When Ta4V2MnFe (P4/mmm) is calculated with SevenNet-0 (machine-learned potential), the lowest optical phonon at the zone centre (negative if imaginary) is 22.94 cm⁻¹.

We ran r2SCAN on NiZrGeAs (P4/nmm) and found that its magnetic moment is 0.09 μB per atom.

We ran PBEsol on MgCo2Ge (P4/mmm) and found that its density of states within about 0.2 eV of the Fermi level is 0.505 states/eV per atom, its mean Fermi velocity is 2.232 10⁵ m/s, its spin polarisation near the Fermi level is -0.33 %, its shear modulus (Hill average) is 80.80 GPa, its Young's modulus (Hill average) is 207.8 GPa and its elastic constant C11 is 287.3 GPa.

We ran r²SCAN+rVV10 on Nb5WCo4 (P4/mmm) and found that its density of states within about 0.2 eV of the Fermi level is 1.034 states/eV per atom.

When BaSr2Ca3 (P4/mmm) (under biaxial strain of +2% in the (100) plane) is calculated with HSE06, the density of states within about 0.2 eV of the Fermi level is 1.216 states/eV per atom, the energy relative to the unstrained cell is 0.611 meV/atom and the mean in-plane stress, positive in tension is 0.006 GPa.

When ZrPdCuIn (P4/nmm) is calculated with r2SCAN (remark: doubtful), the energy relative to the F-43m order is 2.106 meV/atom.

Measurements on V3Pd (Pm-3n) find a volume of 13.96 Å³/atom (diffraction). We ran OFR2 on A15 V3Pd (Pm-3n) and found that its volume is 13.5 Å³ per atom.

When ZnTaVO6 (Cm) is calculated with MS2 (remark: doubtful: it includes the strain energy of another functional's geometry), the formation energy is -2.24 eV per atom.

We ran rVV10 on Zr4Ti4ZnAg3 (I4mm) and found that its formation energy is -0.07 eV per atom.

We ran optB86b-vdW on Ta3VMn4Co8 (Pm-3m) (under biaxial strain of +1.5% in the (111) plane) and found that its density of states within about 0.4 eV of the Fermi level is 0.826 states/eV per atom, its spin polarisation near the Fermi level is 16.62 % and its largest spin moment on one atom is 3.214 μB.

We ran SOGGA on Ti2IrPtNi2Tl2 (P-4m2) and found that its volume is 15.3 Å³ per atom.

When Y8Te3 (R-3m) is calculated with SevenNet-0 (machine-learned potential), the elastic constant C44 is 16.76 GPa, the Poisson's ratio (Hill average) is 0.349, the longitudinal speed of sound in a polycrystal is 3.704 km/s, the transverse speed of sound in a polycrystal is 1.784 km/s and the elastic Debye temperature is 188.2 K.

When LaCuSb2O7Cl (P4/mmm) (under 12 GPa pressure) is calculated with SevenNet-l3i5 (machine-learned potential), the volume is 14.0 Å³ per atom.

When Sr3B2O6 (R-3c) is calculated with PBEsol, the elastic constant C33 is 76.92 GPa, the elastic constant C44 is 14.88 GPa, the Poisson's ratio (Hill average) is 0.345, the longitudinal speed of sound in a polycrystal is 5.245 km/s, the transverse speed of sound in a polycrystal is 2.554 km/s and the elastic Debye temperature is 360.5 K.

When Ta2Ga (I4/mmm) is calculated with vdW-DF, the density of states within about 0.2 eV of the Fermi level is 0.883 states/eV per atom and the mean Fermi velocity is 2.957 10⁵ m/s.

When SrSi2-type barium disilicide (under biaxial strain of +2.4% in the (001) plane) is calculated with PBEsol, the energy relative to the unstrained cell is 7.908 meV/atom and the mean in-plane stress, positive in tension is 2.101 GPa.

We ran LDA on Fe3Co2 (P-3m1) and found that its magnetic moment is 2.26 μB per atom.

When Mg5Zn (Amm2) (+3% biaxial strain in the (100) plane, other dimensions held) is calculated with PET-OMAD-S (machine-learned potential), the energy relative to the unstrained cell is 9.939 meV/atom and the mean in-plane stress, positive in tension is 2.387 GPa.

We ran MACE-MPA-0+D3(BJ) (machine-learned potential) on BaP2HfO6 (R-3) (remark: doubtful: it relaxed to a cell whose proportions differ from the given one's by over 8%) and found that its formation energy is -2.75 eV per atom.

Measurements on unstrained TlInSe2 (TlSe type, I4/mcm) find a smallest direct gap of 1.36 eV (single crystal, forbidden direct transition fit, optical absorption). When TlInSe2 (thallium indium diselenide) (I4/mcm) (at the lattice parameters of TlInTe2) is calculated with LDA (VWN), the calculated band gap is 0.86 eV.

We ran MACE-MPA-0 (machine-learned potential) on WMo2CrC4 (Imm2) (Imm2 order with 67% unlike pairs) and found that its bulk modulus is 368 GPa.

We ran r²SCAN+SOC on Mg3NbIr4 (I4/mmm) and found that its volume is 15.1 Å³ per atom.

When Ac2HfN2S2 (I4/mmm) is calculated with mBEEF, the onset of strong absorption (10 per μm) is 3.092 eV, the reflectance at 589 nm is 21.57 %, the refractive index at 589 nm is 2.728, the extinction coefficient at 589 nm is 0.128, the refractive index at 193 nm is 2.691 and the extinction coefficient at 193 nm is 1.633.

When ordered Be2Hf0.25Zr0.75 (Fmmm) is calculated with HSE06, the density of states within about 0.4 eV of the Fermi level is 0.475 states/eV per atom.

We ran r2SCAN on D022 VPt3 (I4/mmm) (uniaxial strain ε = -1% along [001]) and found that its mean transverse strain is 0.342 %.

We ran r2SCAN on ZrNbO4 (I-4m2) and found that its calculated band gap is 0.00 eV.

When Mo2IrCo5 (Amm2) (+2.25% shear strain between [010] and [100]) is calculated with rev-vdW-DF2, the density of states within about 0.2 eV of the Fermi level is 0.857 states/eV per atom, the spin polarisation near the Fermi level is 2.09 %, the largest spin moment on one atom is 0.552 μB, the energy relative to the unstrained cell is 2.287 meV/atom and the shear stress is 2.722 GPa.

When Ti2NiCd5 (I4/mmm) is calculated with MACE-MPA-0 (machine-learned potential), the shear modulus (Hill average) is 29.05 GPa, the Young's modulus (Hill average) is 78.01 GPa, the elastic constant C11 is 101.3 GPa, the elastic constant C12 is 76.95 GPa, the elastic constant C13 is 70.42 GPa and the elastic constant C33 is 106.1 GPa.

We ran LDA on InBi3Se2Te4 (Imm2) (remark: doubtful: it includes the strain energy of another functional's geometry) and found that its formation energy is -0.13 eV per atom.

When HP1-SiS2 (P21/c) (-3.6% uniaxial strain along [001], other dimensions held) is calculated with PBEsol0, the calculated smallest direct gap is 4.978 eV.

When LaCe2Fe3Ge9 (Fmm2) is calculated with PBEsol, the volume is 17.8 Å³ per atom.

We ran LDA on C2H6I5SeTa (Cmc21) (remark: doubtful) and found that its electron effective mass is 1.68 electron masses.